With DFT-r2SCAN, we obtain for CdZn4S2Se3 in Imm2 (-1% biaxial strain in the (100) plane) a cell volume per atom of 22.3 A^3/atom.

Calculations on Ru3Pt2Ag in Cm, no. 8 (+1% biaxial strain parallel to (001)) with DFT-r2SCAN yield a cell volume per atom of 14.9 A^3/atom.

Calculations on OsMn2Al3 in P4/mmm, no. 123 with SevenNet-0 (machine-learned potential) yield a cell volume per atom of 13.5 A^3/atom.

With PET-OMat-S (machine-learned potential), we obtain for RuNi4 in Immm, no. 71 a cell volume per atom of 11.4 A^3/atom.

Calculations on NaAg2AlH6 in Fm-3m with PET-MAD-S 1.6 (machine-learned potential) yield a cell volume per atom of 10.6 A^3/atom.

With PET-OMat-S (machine-learned potential), we obtain for ordered TiSi0.5Ge0.5 in C2/m, no. 12 a cell volume per atom of 15.5 A^3/atom.

Calculations on Sr2PtCoSi2 in P-4m2, no. 115 with DFT-HSE06 yield a cell volume per atom of 23.4 A^3/atom.

Calculations on YVO4 in I41/amd (-2% biaxial strain in the (100) plane) with DFT-HSE06 yield a cell volume per atom of 12.9 A^3/atom. Measurements on unstrained YVO4 (I41/amd) find a volume of 13.28 Å³/atom (diffraction).

Calculations on Sr2ScNbO6 in I4/m with MACE-MPA-0 (machine-learned potential) yield a cell volume per atom of 13.6 A^3/atom.

Calculations on LiCuS in Pnma, no. 62 with DFT-PBEsol yield a cell volume per atom of 15.7 A^3/atom.

With DFT-PBEsol, we obtain for BaNb2O6 in Pmma (+1.6% biaxial strain in the (010) plane) a cell volume per atom of 14.3 A^3/atom. When unstrained BaNb2O6 (P21/c) is measured, the volume is 13.86 Å³/atom (diffraction).

Calculations on CmPd3 in Pm-3m, no. 221 with DFT-PBEsol yield a cell volume per atom of 17.1 A^3/atom.

With PET-OMat-S (machine-learned potential), we obtain for W5Mo in C2/m, no. 12 (+1.2% biaxial strain parallel to (100)) a cell volume per atom of 16.3 A^3/atom.

With DFT-PBEsol, we obtain for Bi2WO6 in Aea2, no. 41 (+1% biaxial strain parallel to (100)) a cell volume per atom of 14.0 A^3/atom. Measurements on unstrained Bi2WO6 (Pca21) find a volume of 13.55 Å³/atom (diffraction).

Calculations on Zr3Nb3Ir2 in Pmm2, no. 25 with PET-OMat-S (machine-learned potential) yield a cell volume per atom of 18.6 A^3/atom.

Calculations on Pd2FeCo in Imm2 with DFT (LDA) yield a cell volume per atom of 12.6 A^3/atom.

With rev-vdW-DF2, we obtain for FeV2S6 in C2/m (+1% uniaxial strain along [010]) a cell volume per atom of 16.9 A^3/atom.

Calculations on ordered Mg0.25Cd0.75O in Cmmm, no. 65 (ordered variant in Imma) with DFT-r2SCAN yield a cell volume per atom of 12.2 A^3/atom.

With DFT-PBEsol, we obtain for Hf2Ni2AlAs in I-42d (+2% uniaxial strain along [001]) a cell volume per atom of 16.6 A^3/atom.

Calculations on Ti4Ir2Co4NiPtAl4 in I-42m (+2% uniaxial strain along [001]) with CHGNet 0.3.0 (machine-learned potential) yield a cell volume per atom of 13.5 A^3/atom.

Calculations on TiAl3N4 in Pm-3m, no. 221 with DFT-PBEsol yield a cell volume per atom of 8.6 A^3/atom.

With DFT-r2SCAN, we obtain for Ca2MgPt4Ge3 in P-4m2 a cell volume per atom of 18.9 A^3/atom.

Calculations on LaMnNP in P4/nmm, no. 129 (+1.5% biaxial strain parallel to (001)) with MACE-MPA-0 (machine-learned potential) yield a cell volume per atom of 14.8 A^3/atom.

Calculations on Hf4N3 in R-3m (-1.5% biaxial strain in the (0001) plane) with MACE-MPA-0 (machine-learned potential) yield a cell volume per atom of 13.1 A^3/atom.